According to DFT (r2SCAN), cubic Li₂MgSn in F4̄3m has a volume per atom of 19.4 Å^3/atom.
According to DFT (PBE), hexagonal Nb₂Mo₂Fe₃ in P6/mmm has a volume per atom of 14.2 Å^3/atom.
According to r²SCANh, triclinic Be₄In₅Al₃S₁₆ in P1̄ has a net magnetic moment μ of 0.00 μB/atom.
According to r²SCAN with independent particles and HSE06's gap, hexagonal RbZnP in P6₃/mmc (gap: HSE06, wavelength: 589, thickness: 500) has a difference in optical absorption threshold between polarizations of 1.40 eV, an α(589 nm) of 3.86 per μm, a theoretical maximum solar cell efficiency for a film 500 nm thick of 29.9 % and a high-frequency dielectric constant ε∞ in the independent-particle approximation of 6.86.
According to DFT (r2SCAN), HgZrS2 in P63/mmc (no spin) has a shear modulus G of 15 GPa and a Young's modulus of elasticity of 37 GPa.
At the r²SCAN+rVV10 level, monoclinic BaSb₂N₄ in P2₁ shows a mass density of 5.64 g/cm3, an E_hull (compound itself excluded from the hull) of 379 meV/atom and a crystal binding energy relative to isolated atoms of 3.89 eV per atom.
At the DFT (r2SCAN) level, MgCo2Sn in Fm-3m shows a net magnetic moment μ of 0.00 μB/atom.
At the DFT (r2SCAN) level, rhombohedral Li₈Co₃S₈ in R3m shows a mass density of 2.39 g/cm3, an E_hull (compound itself excluded from the hull) of 154 meV/atom, a crystal binding energy relative to isolated atoms of 3.65 eV per atom and an electronic density of states at the Fermi level N(EF) of 0.35 per eV per atom.
At the DFT (PBE) level, cubic GdPtCu₄ in F4̄3m shows a volume per atom of 14.9 Å^3/atom.
At the r²SCAN+rVV10 level, tetragonal NaCuSnTe₂ in P4/nmm shows a volume per atom of 26.3 Å^3/atom.
According to DFT (r2SCAN), orthorhombic Cs₂AgCuO₄ in Amm2 has a mass density of 4.49 g/cm3, an E_hull (compound itself excluded from the hull) of 9 meV/atom and a crystal binding energy relative to isolated atoms of 3.38 eV per atom.
According to hybrid DFT (HSE06), rhombohedral KPt₂Se₃ in R3̄m has a theoretical direct band gap of 1.57 eV.
At the DFT (LDA) level, trigonal zirconium monochloride (ZrCl) in P3̄m1 shows a volume per atom of 20.9 Å^3/atom. Experiment gives ZrCl (R-3m) a volume of 22.37 Å³/atom (diffraction).
According to DFT (r2SCAN), hexagonal Sm₃NiAl₃Ge₂ in P6̄2m (remark: 4f moments left out) has a net magnetic moment μ of 0.00 μB/atom.
According to DFT (r2SCAN), orthorhombic K₃BeH₅ in Pnma has an optical dielectric constant calculated with r2SCAN of 2.58.
According to hybrid DFT (HSE06), cubic Sr₂CrMoO₆ in Fm3̄m has a theoretical direct band gap of 1.15 eV and a mass density of 5.82 g/cm3.
At the PBEsol+DMFT at 600 K level, KCrP2Se7 in C2 (double counting: following, kelvin: 600) shows a share of the density of states projected onto magnetic ions at the poorer edge of that gap of 26 %.
According to r²SCAN+U fit to orders, mean field, triclinic BaFe₂(AsO₄)₂ in P1 (transition: Néel) has a Néel temperature in the mean-field approximation from a fit to the energies of magnetic configurations of 104 K.
At the hybrid DFT (HSE06) level, Cs4Pb5 in I4 shows a theoretical energy band gap of 1.07 eV.
At the hybrid DFT (HSE06) level, Tl2AlF5 in P4/mmm shows a theoretical energy band gap of 4.23 eV.
According to DFT (r2SCAN), rhombohedral LiNi₃Fe₂O₈ in R3̄m has a formation enthalpy of -1.43 eV per atom.
At the DFT (r2SCAN) level, trigonal BaInSn in P3m1 shows a formation enthalpy of -0.67 eV per atom.
At the hybrid DFT (HSE06) level, orthorhombic RbLiZrF₆ in Cmcm shows a theoretical energy band gap of 8.92 eV.
At the r²SCAN+U+rVV10 level, monoclinic RaVHO₂ in C2/m shows a volume per atom of 13.7 Å^3/atom.
At the hybrid DFT (HSE06) level, orthorhombic Bi₂ONI in Cccm shows a theoretical energy band gap of 1.85 eV.
At the DFT (r2SCAN) level, tetragonal KSrIr₄Ge₄ in P4/mmm shows a net magnetic moment μ of 0.00 μB/atom.
At the r²SCAN+U level, monoclinic Li₃NiCoMnO₆ in C2 shows a maximum spin polarization of the current over all directions of 0.0 %, a largest altermagnetic band splitting of 0.00 eV and an average altermagnetic spin splitting of 0.000 eV.
At the hybrid DFT (HSE06) level, triclinic K₂COS₂·2H₂O in P1 shows a theoretical energy band gap of 3.86 eV.
At the DFT (r2SCAN) level, orthorhombic Th₃NiPd₂ in Cmcm (remark: the magnetic order is undecided) shows a highest magnetic moment on any atom of 0.06 Bohr magnetons, a magnetisation μ0M of 0.04 T, an absolute spin polarisation at the Fermi level of 16 % and a min(E_non-FM) − EFM of 1 meV per magnetic atom.
According to DFT (r2SCAN), Y6NiAl2 in Immm has a formation enthalpy of -0.31 eV per atom.
At the HSEsol level, tetragonal K₃AgS₂ in P4₂/mcm shows a formation enthalpy of -0.94 eV per atom.
At the DFT (PBE) level, trigonal Cs₄EuSi₂Te₆ in P3̄1m shows a volume per atom of 46.2 Å^3/atom.